Computed values

CaPbSn2Te4 (Imma), Imma order with 46% unlike pairs
functional: HSE06
volume: 33.1 Å³ per atom

Al4Cu5Pt (P3m1)
functional: EAM (force field)
volume: 14.0 Å³ per atom

C8Si7V (P3m1)
functional: PBEsol
volume: 10.5 Å³ per atom

Gd3In5O12 (Ia-3d)
functional: PET-OMat-S (machine-learned potential)
volume: 14.5 Å³ per atom

selenium (R-3m)
functional: BLYP+D3(BJ)
volume: 26.6 Å³ per atom
lab value: Se (P21/c): volume 28.47 Å³/atom (173 K, diffraction)

tungsten oxytribromide (C2/m)
functional: rev-vdW-DF2
volume: 25.1 Å³ per atom

Ru2TaZr (P4/mmm)
functional: r2SCAN
volume: 16.5 Å³ per atom

InGa6As5Bi2 (Imm2)
functional: r2SCAN
volume: 26.0 Å³ per atom

CuLaO3 (Pm-3m)
functional: PBEsol
volume: 11.2 Å³ per atom
lab value: CuLaO3 (P4/mmm): volume 11.59 Å³/atom (diffraction)

Pb3CdSeTe3 (Cm)
functional: PBEsol
volume: 30.5 Å³ per atom

alpha-cristobalite germanium dioxide, -2% uniaxial strain along [100]
functional: PET-OMAD-S (machine-learned potential)
volume: 14.6 Å³ per atom
lab value: unstrained GeO2 (P42/mnm): volume 9.26 Å³/atom (diffraction)

CuOSc3 (Cmcm), at 4.5 GPa
functional: PBEsol
volume: 15.0 Å³ per atom